Calculations on Zr6CN5 [P-3m1] with PET-MAD-S 1.6 (machine-learned potential) yield a Hill shear modulus of 140.3 GPa, an E_VRH of 344.9 GPa, an elastic stiffness coefficient c11 of 391.4 GPa, an elastic stiffness coefficient c12 of 110.4 GPa, an elastic stiffness coefficient c13 of 137.1 GPa and an elastic stiffness coefficient c33 of 357.8 GPa.
Calculations on Hg3S2Se [P3m1] with LDA (remark: doubtful) yield a Hill shear modulus of 14.62 GPa, an E_VRH of 40.73 GPa, an elastic stiffness coefficient c11 of 87.93 GPa, an elastic stiffness coefficient c12 of 53.56 GPa, an elastic stiffness coefficient c13 of 47.17 GPa and an elastic stiffness coefficient c33 of 96.68 GPa.
With MACE-MPA-0+D3(BJ) (machine-learned potential), we obtain for ordered AlTe0.5Se0.5 [P3m1, no. 156] a Hill shear modulus of 15.36 GPa, an E_VRH of 38.66 GPa, an elastic stiffness coefficient c11 of 67.47 GPa, an elastic stiffness coefficient c12 of 22.58 GPa, an elastic stiffness coefficient c13 of 13.26 GPa and an elastic stiffness coefficient c33 of 29.77 GPa.
With GGA-PBE, we obtain for Pb3SnTe4 [P4/mmm] a Hill shear modulus of 24.72 GPa, an E_VRH of 61.23 GPa, an elastic stiffness coefficient c11 of 71.26 GPa, an elastic stiffness coefficient c12 of 41.89 GPa and an elastic stiffness coefficient c13 of 5.17 GPa.
Calculations on PbMgSb4O12 [P-31m, no. 162] with SevenNet-l3i5 (machine-learned potential) yield a Hill shear modulus of 48.10 GPa, an E_VRH of 124.3 GPa, an elastic stiffness coefficient c11 of 225.1 GPa, an elastic stiffness coefficient c12 of 109.2 GPa, an elastic stiffness coefficient c13 of 51.92 GPa and an elastic stiffness coefficient c33 of 107.7 GPa.
As measured, BaTiO3 (Pm-3m) has a Young's modulus of 120 GPa (cubic, ceramic, above Tc), a C11 of 214 GPa (cubic), a C12 of 140 GPa (cubic) and a C44 of 119 GPa (cubic). As measured, BaTiO3 (P4mm) has a Poisson's ratio of 0.3 (ceramic, poled, 5.55 g/cm3). As measured, BaTiO3 (tetragonal, P4mm) has a shear modulus of 67 GPa (polycrystal, 293 K). Calculations on cubic BaTiO3 [Pm-3m] with rigid-ion Morse (force field) yield a Hill shear modulus of 87.75 GPa, an E_VRH of 223.2 GPa, an elastic stiffness coefficient c11 of 227.4 GPa, an elastic stiffness coefficient c12 of 130.5 GPa, an elastic stiffness coefficient c44 of 130.5 GPa and a Poisson's ratio (Hill) of 0.272.
With PBE+D4, we obtain for CaCdCl4 [P2/m, no. 10] a Hill shear modulus of 9.76 GPa, an E_VRH of 25.12 GPa and a Poisson's ratio (Hill) of 0.287.
With PET-OMat-S (machine-learned potential), we obtain for Sc4Te3 [R-3m, no. 166] a Hill shear modulus of 26.38 GPa, an E_VRH of 68.79 GPa, an elastic stiffness coefficient c11 of 90.66 GPa, an elastic stiffness coefficient c12 of 29.92 GPa, an elastic stiffness coefficient c13 of 50.29 GPa and an elastic stiffness coefficient c33 of 85.86 GPa.
With EAM (force field), we obtain for W6CoCu [Pm-3, no. 200] a Hill shear modulus of 117.0 GPa, an E_VRH of 305.4 GPa, an elastic stiffness coefficient c11 of 506.7 GPa, an elastic stiffness coefficient c12 of 138.5 GPa, an elastic stiffness coefficient c44 of 85.68 GPa and a Poisson's ratio (Hill) of 0.305.
Calculations on TaW2MoN4 [P3m1, no. 156] with PET-OMAD-S (machine-learned potential) yield a Hill shear modulus of 57.33 GPa, an E_VRH of 160.4 GPa, an elastic stiffness coefficient c11 of 298.1 GPa, an elastic stiffness coefficient c12 of 192.0 GPa, an elastic stiffness coefficient c13 of 257.3 GPa and an elastic stiffness coefficient c33 of 569.2 GPa.
With PET-OMat-S (machine-learned potential), we obtain for MnFeCo6 [P4/mmm, no. 123] a Hill shear modulus of 76.73 GPa, an E_VRH of 182.8 GPa, an elastic stiffness coefficient c11 of 232.2 GPa, an elastic stiffness coefficient c12 of -7.16 GPa, an elastic stiffness coefficient c13 of 72.55 GPa and an elastic stiffness coefficient c33 of 146.2 GPa.
Experiment gives Pd (Fm-3m) a shear modulus of 48.1 GPa (293 K), a Young's modulus of 117 GPa (99.5% purity), a Poisson's ratio of 0.39 (296 K, annealed), a longitudinal speed of sound of 4.599 km/s (298 K, quasi-isotropic) and a transverse speed of sound of 2.005 km/s (cubic, 0 K). Calculations on palladium (Pd) [Fm-3m, no. 225] with MEAM (force field) yield a Hill shear modulus of 49.76 GPa, an E_VRH of 137.6 GPa, an energy relative to hcp of -19.97 meV atom⁻¹, a Poisson's ratio (Hill) of 0.383, an isotropic aggregate V_P of 4.673 km/s and a polycrystalline transverse sound velocity of 2.035 km/s.
Calculations on VMoC2 [P4/mmm, no. 123] with MACE-MPA-0 (machine-learned potential) yield a Hill shear modulus of 165.0 GPa, an E_VRH of 427.8 GPa, an elastic stiffness coefficient c11 of 566.7 GPa, an elastic stiffness coefficient c12 of 295.0 GPa, an elastic stiffness coefficient c13 of 188.0 GPa and an elastic stiffness coefficient c33 of 670.6 GPa.
With GGA-PBEsol, we obtain for ordered In0.75Ga0.25As0.75Sb0.25 [Amm2, no. 38] a Hill shear modulus of 25.63 GPa, an E_VRH of 66.15 GPa, a Poisson's ratio (Hill) of 0.290, a H_V (empirical estimate) of 3.871 GPa, an isotropic aggregate V_P of 3.948 km/s and a polycrystalline transverse sound velocity of 2.146 km/s.
In experiments on ZrO2 (monoclinic, P21/c), the shear modulus is 96.3 GPa (polycrystal, 298 K). In experiments on ZrO2 (phase not stated), the Young's modulus is 210 GPa (ceramic, sintered), the Poisson's ratio is 0.31 (ceramic, sintered), the longitudinal speed of sound is 7020 m/s (ceramic, sample density 5.70 g/cm3) and the transverse speed of sound is 3660 m/s (ceramic, sample density 5.70 g/cm3). Calculations on anatase-type zirconia with rigid-ion Morse (force field) yield a Hill shear modulus of 69.05 GPa, an E_VRH of 185.9 GPa, an energy relative to the rutile phase of 114.7 meV atom⁻¹, a Poisson's ratio (Hill) of 0.346, an isotropic aggregate V_P of 7.827 km/s and a polycrystalline transverse sound velocity of 3.798 km/s.
Calculations on ordered Ga0.75Al0.25P0.25Sb0.75 [Cm, no. 8] with PET-MAD-S 1.6 (machine-learned potential) yield a Hill shear modulus of 32.48 GPa, an E_VRH of 81.23 GPa, a Poisson's ratio (Hill) of 0.251, a H_V (empirical estimate) of 4.904 GPa, an isotropic aggregate V_P of 4.454 km/s and a polycrystalline transverse sound velocity of 2.570 km/s.
As measured, PbTe (Fm-3m) has a shear modulus of 21.1 GPa (rock salt, ultrasonic sound velocity), a Young's modulus of 54.1 GPa (300 K, from measured sound speeds, ultrasonic pulse-echo), a C11 of 105.3 GPa (single crystal, 300 K), a C12 of 7.7 GPa (single crystal, 298 K, adiabatic) and a C44 of 13.43 GPa (single crystal, 303.2 K). Calculations on altaite (lead telluride) with LDA yield a Hill shear modulus of 30.35 GPa, an E_VRH of 76.17 GPa, an elastic stiffness coefficient c11 of 144.6 GPa, an elastic stiffness coefficient c12 of 5.43 GPa and an elastic stiffness coefficient c44 of 16.08 GPa.
Calculations on In2GaAl3N6 [Cm, no. 8] with PET-OMat-S (machine-learned potential) yield a Hill shear modulus of 90.56 GPa, an E_VRH of 228.4 GPa, a Poisson's ratio (Hill) of 0.261, a H_V (empirical estimate) of 13.67 GPa, an isotropic aggregate V_P of 7.367 km/s and a polycrystalline transverse sound velocity of 4.188 km/s.
With PET-OMat-S+D3(BJ) (machine-learned potential), we obtain for InF3 [R-3c] a Hill shear modulus of 21.25 GPa, an E_VRH of 49.44 GPa, an elastic stiffness coefficient c11 of 44.47 GPa, an elastic stiffness coefficient c12 of -2.39 GPa, an elastic stiffness coefficient c13 of 24.95 GPa and an elastic stiffness coefficient c33 of 70.66 GPa.
Calculations on ordered SnS1.75Se0.25 [R3m, no. 160] with MACE-MPA-0+D3(BJ) (machine-learned potential) yield a Hill shear modulus of 29.11 GPa, an E_VRH of 73.55 GPa, an elastic stiffness coefficient c11 of 92.74 GPa, an elastic stiffness coefficient c12 of 30.74 GPa, an elastic stiffness coefficient c13 of 28.29 GPa and an elastic stiffness coefficient c33 of 106.3 GPa.
Calculations on ordered PbTe0.5S0.5 [P4/mmm, no. 123] with PET-OMat-S (machine-learned potential) yield a Hill shear modulus of 22.64 GPa, an E_VRH of 58.48 GPa, an elastic stiffness coefficient c11 of 76.48 GPa, an elastic stiffness coefficient c12 of 49.14 GPa, an elastic stiffness coefficient c13 of 15.05 GPa and an elastic stiffness coefficient c33 of 109.0 GPa.
With SevenNet-l3i5 (machine-learned potential), we obtain for AlWN2 [P63/mmc, no. 194] a Hill shear modulus of 45.49 GPa, an E_VRH of 129.7 GPa, an elastic stiffness coefficient c11 of 406.9 GPa, an elastic stiffness coefficient c12 of 320.8 GPa, an elastic stiffness coefficient c13 of 185.7 GPa and an elastic stiffness coefficient c33 of 436.9 GPa.
With MACE-MPA-0 (machine-learned potential), we obtain for TiSiC2 [P-4m2] a Hill shear modulus of 44.22 GPa, an E_VRH of 121.4 GPa, an elastic stiffness coefficient c11 of 272.6 GPa, an elastic stiffness coefficient c12 of 73.18 GPa, an elastic stiffness coefficient c13 of 135.2 GPa and an elastic stiffness coefficient c33 of 202.0 GPa.
Calculations on HfGeO4 [Cmmm] with PET-MAD-S 1.6 (machine-learned potential) yield a Hill shear modulus of 127.8 GPa, an E_VRH of 324.8 GPa, a Poisson's ratio (Hill) of 0.271, an isotropic aggregate V_P of 7.136 km/s, a polycrystalline transverse sound velocity of 3.998 km/s and a Debye temperature from elastic constants of 597.3 K.